Calculated properties

Formula, Symmetry, Case, Functional, V/N [Å³/atom], experiment
NiCuGe3O8, Cm, -1.5% (100) biaxial strain, DFT (r2SCAN), 10.1, -
Ga2CoRh3, P-3m1, -, DFT (r2SCAN), 13.3, -
PdPtTe3S, P3m1, -, rev-vdW-DF2, 23.7, -
Ti2TaAl, Fm-3m, -, MS-B86bl, 16.7, -
MnIrZrMg, F-43m, -, HISS, 17.1, -
Ga2Se3, I41md, -, PET-OMAD-S (machine-learned potential), 27.6, Ga2Se3 (Cc): volume 24.56 Å³/atom (diffraction)
GaAl2BSb4, R3m, -, DFT (r2SCAN), 26.5, -
Ag3Pd2, R-3m, -, r²SCAN+rVV10, 15.9, -